DFT results

Compound; Space group; System; Functional; Remark; Result; expt.
Mg2Ga; P63/mmc; -; LDA; -; mean atomic volume 20.2 Å³/atom; Mg2Ga (P-62c): volume 20.15 Å³/atom (diffraction)
Ca2PtH4; No. 139; -; PBEsol; doubtful: the k-mesh, or the interpolation on it, may be too coarse; orientationally averaged electronic relative permittivity ε_r,∞ 39.64; -
NbAgCo4; No. 216; same cell size and shape as NbAgCu4; PBEsol; -; "mean nearest-neighbour distance 2.540 Å; mean bond length between the Co site and its 6 nearest neighbours 2.403 Å"; -
InPS3; No. 12; -; sX-LDA; -; calculated lowest direct band-gap energy E_dir 1.526 eV; -
AgSn5; Cmmm; -; HSE06; doubtful: it relaxed to a cell whose proportions differ from the given one's by over 8%; calculated band gap E_g 0.00 eV; -
ScInN2; R-3m; -1.5% biaxial strain in the (0001) plane; PBEsol; -; "ΔE vs. the undeformed cell 7.685 meV per atom; mean in-plane normal stress in the tension-positive convention -7.004 GPa"; -
MgTe; No. 59; -; r2SCAN; without LO-TO splitting; highest-frequency Γ mode without LO–TO splitting 291 cm⁻¹; -
Sr3Ca5Ru2N8; P1; -; AM05; doubtful: it includes the strain energy of another functional's geometry; formation energy per atom -0.79 eV atom⁻¹; -